Simulation summary

| formula | space group | case | method | result | lab value |
|---|---|---|---|---|---|
| Mg₂HfO₄ | I4₁/amd, no. 141 | neutral Mg-on-Hf antisite, calculated in a cell of 28 atoms | SCAN | calculated width of the largest electronic gap close to E_F 4.231 eV; calculated ε(lowest unoccupied) − ε(highest occupied) 0.312 eV | - |
| YCd₂BiO₆ | R3, no. 146 | neutral H interstitial defect, calculated in a cell of 30 atoms | hybrid DFT (HSE06) | calculated width of the largest electronic gap close to E_F 1.520 eV; calculated ε(lowest unoccupied) − ε(highest occupied) 0.665 eV; net magnetic moment of the simulation cell (spin only) 1 Bohr magnetons; largest local magnetic moment (spin contribution) 0.192 Bohr magnetons | - |
| K₃BiAs₆Se₁₂ | P3̄, no. 147 | neutral vacancy on the Se sublattice (4-fold site), calculated in a cell of 44 atoms | AM05 | calculated width of the largest electronic gap close to E_F 1.193 eV; calculated ε(lowest unoccupied) − ε(highest occupied) 1.193 eV | - |
| Cu2CdSiS4 | Pmn21 | Br substituting for S (site 2 of 3), 1 in 16 | hybrid DFT (HSE06) | calculated width of the largest electronic gap close to E_F 1.133 eV; calculated ε(lowest unoccupied) − ε(highest occupied) 0.885 eV; net magnetic moment of the simulation cell (spin only) 1 Bohr magnetons; largest local magnetic moment (spin contribution) 0.270 Bohr magnetons | undoped Cu2CdSiS4 (wurtz-stannite, Pmn21): band gap 2.45 eV (300 K, indirect) |
| post-perovskite MgGeO3 | Cmcm | S substituting for O (4-fold site), 1 in 18 | HISS | calculated width of the largest electronic gap close to E_F 3.770 eV; calculated ε(lowest unoccupied) − ε(highest occupied) 3.770 eV | undoped MgGeO3 (Pbca): optical gap 5.68 eV (polycrystal, 295 K, diffuse reflectance) |
| RaHfS₃ | Pm, no. 6 | - | DFT-LDA | calculated width of the largest electronic gap close to E_F 0.575 eV; calculated ε(lowest unoccupied) − ε(highest occupied) 0.575 eV | - |
| NaLiSn₂Br₆ | R3, no. 146 | - | SOGGA11 | calculated width of the largest electronic gap close to E_F 3.008 eV; calculated ε(lowest unoccupied) − ε(highest occupied) 3.008 eV | - |
| AuI (gold(I) iodide) | Fddd, no. 70 | substitutional Cl on the I site, 1 in every 16 substituted | hybrid DFT (HSE06) | calculated width of the largest electronic gap close to E_F 2.667 eV; calculated ε(lowest unoccupied) − ε(highest occupied) 2.667 eV | - |